| compound | symmetry | case | functional | remark | result | measured |
|---|---|---|---|---|---|---|
| RbAlTe2 | I4/mcm | - | PBEsol | - | lowest optical phonon at the zone centre (negative if imaginary) 53.92 cm⁻¹; mean lattice thermal conductivity at 300 K 1.569 W/(m K); lattice thermal conductivity across the c axis at 300 K 0.801 W/(m K); lattice thermal conductivity along the c axis at 300 K 3.104 W/(m K); mean lattice thermal conductivity at 300 K with a single isotope of each element 1.583 W/(m K) | - |
| CdSiF6 | R-3 | - | HSE06 | - | theoretical band gap 7.48 eV | - |
| rhombohedral Bi2Te3 | R-3m | -1.2% uniaxial strain along [1-100] | HSE06+D3 | - | lowest optical phonon at the zone centre (negative if imaginary) 37.98 cm⁻¹ | - |
| Sc3Al2N5 | R-3m | - | GW (G₀W₀@r2SCAN) | - | theoretical band gap 1.57 eV | - |
| RhCuAl3 | I4mm | - | PBEsol | - | elastic constant C33 137.6 GPa; elastic constant C44 47.78 GPa; Poisson's ratio (Hill average) 0.354; longitudinal speed of sound in a polycrystal 5.662 km/s; transverse speed of sound in a polycrystal 2.688 km/s; elastic Debye temperature 375.6 K | - |
| Si2CGe | Pmm2 | -2.25% [010] uniaxial strain, lateral dimensions fixed | PET-MAD-S 1.6 (machine-learned potential) | - | energy relative to the unstrained cell 4.959 meV/atom; uniaxial stress, positive in tension -4.634 GPa | - |
| TlGeSbBr6 | P312 | - | PBEsol | - | elastic constant C13 12.44 GPa; elastic constant C33 14.19 GPa; elastic constant C44 7.11 GPa; Poisson's ratio (Hill average) 0.355; longitudinal speed of sound in a polycrystal 2.192 km/s; transverse speed of sound in a polycrystal 1.038 km/s | - |
| Li2RbPSe2S2 | Fmm2 | - | r2SCAN | - | formation energy -1.04 eV/atom | - |
| Al4PAs2Sb | P-4m2 | - | WC | - | electron effective mass 0.29 m_e | - |
| zinc-blende ZnSe | F-43m | +3% uniaxial strain along [111] | Stillinger-Weber (force field) | - | energy relative to the unstrained cell 5.236 meV/atom; uniaxial stress, positive in tension 2.567 GPa | - |
| VAu | Pmma | - | PBEsol+DMFT | - | largest lasting moment of a d shell in the paramagnet 0.806 μB; largest instantaneous moment of a d shell 2.130 μB; mass enhancement of the quasiparticles 1.774 | - |
| TiV2Mn3 | P4/mmm | using the TiNb2Mn3 cell parameters | PET-OMat-S (machine-learned potential) | - | lowest optical phonon at the zone centre (negative if imaginary) 94.21 cm⁻¹ | - |
| AgAlSeS | I2_12_12_1 | - | r2SCAN | - | volume 22.8 Å³/atom | - |
| hexagonal zinc metatitanate | - | (0001)-plane biaxial strain: +2.4% | r2SCAN+D3(BJ)-ATM | - | lowest optical phonon at the zone centre (negative if imaginary) 131.8 cm⁻¹; mean electronic relative permittivity 5.391; long-wavelength refractive index (mean over directions) 2.322; birefringence (extraordinary less ordinary index) -0.273 | - |
| CaOBr | C2/m | - | rVV10 | without LO-TO splitting | highest zone-center phonon 798 cm-1 | - |
| CaMn2Ge2 | Fmmm | - | r2SCAN | - | density of states within about 0.4 eV of the Fermi level 0.442 states/eV per atom; spin polarisation near the Fermi level -6.85 %; largest spin moment on one atom 3.912 μB | CaMn2Ge2 (I4/mmm): ordered moment 2.67 μB (for Mn, 2 K, neutron powder diffraction) |
| Sc2HfAg | P4/mmm | - | r2SCAN | - | volume 21.6 Å³/atom | - |
| Hg2SnSiAs4 | I-4 | +1% biaxial strain in the (001) plane | PET-MAD-S 1.6 (machine-learned potential) | without LO-TO splitting | highest zone-center phonon 353 cm-1 | - |
| CoNi2 | I4/mmm | (001)-plane biaxial strain: -0.5% | r2SCAN | - | strain normal to the (001) plane 0.511 % | - |
| ScCuSnS3 | Cmc21 | - | SevenNet-0+D3(BJ) (machine-learned potential) | - | bulk modulus 54 GPa | - |
| zinc hexafluorotitanate | Fm-3m | (001)-plane biaxial strain: +3% | PBEsol | - | volume 15.3 Å³/atom | - |
| Ba2Zn4Bi3P | C222 | - | r2SCAN | - | density 7.519 g/cm³; mean distance to the nearest neighbour 2.842 Å; lattice constant a 6.855 Å; lattice constant b 10.58 Å; lattice constant c 7.272 Å; mean distance from Bi to its 4 nearest neighbours 2.966 Å | - |
| KBaTi2O6 | Fm-3m | - | GAM | doubtful | bulk modulus 145 GPa | - |
| Be2Zn2S3Se | Pm | - | r2SCAN+D4 | - | mean electronic relative permittivity 5.433; long-wavelength refractive index (mean over directions) 2.331 | - |
| gupeiite (triiron silicide) | - | [110] axis strained uniaxially by -1.2% | r2SCAN | - | density 7.305 g/cm³; mean distance to the nearest neighbour 2.433 Å; shortest distance from Fe to its first shell of neighbours 2.432 Å; longest distance from Fe to its first shell of neighbours 2.439 Å; mean transverse strain 0.579 % | unstrained Fe3Si (Fm-3m): density 7.191 g/cm³ (single crystal, 293 K) |
| Ba2CoGa | R3m | using the Ba2PtGa cell parameters | HSE06 | without LO-TO splitting | highest zone-center phonon 165 cm-1 | - |
| HfZrRh6 | P4/mmm | - | BEEF-vdW | - | density of states within about 0.2 eV of the Fermi level 0.902 states/eV per atom | - |
| double perovskite tricalcium tungstate | - | (100) biaxial strain, ε∥ = +2.4%, ε⊥ = 0 | PBEsol | - | lowest optical phonon at the zone centre (negative if imaginary) 58.20 cm⁻¹ | - |
| BaCa4Te5 | C2/m | -3% biaxial strain in the (001) plane | r2SCAN | - | energy relative to the unstrained cell 16.01 meV/atom; mean in-plane stress, positive in tension -2.557 GPa | - |
| Ca2Al4SeS7 | Pm | - | PET-OMAD-S (machine-learned potential) | - | shear modulus (Hill average) 23.81 GPa; Young's modulus (Hill average) 59.78 GPa; highest zone-centre vibration of the computed cell 502.3 cm⁻¹; energy of mixing from CaAl2Se4 and CaAl2S4 in the Cccm structure 4.314 meV/atom; Poisson's ratio (Hill average) 0.255; longitudinal speed of sound in a polycrystal 5.189 km/s | - |
| GeSi3 | P2/m | (010) biaxial strain, ε∥ = -1.5%, ε⊥ = 0 | r2SCAN | - | energy relative to the unstrained cell 6.980 meV/atom; mean in-plane stress, positive in tension -3.706 GPa | - |
| NbAu2 | I4/mmm | - | PET-OMAD-S (machine-learned potential) | - | formation energy -0.12 eV/atom | - |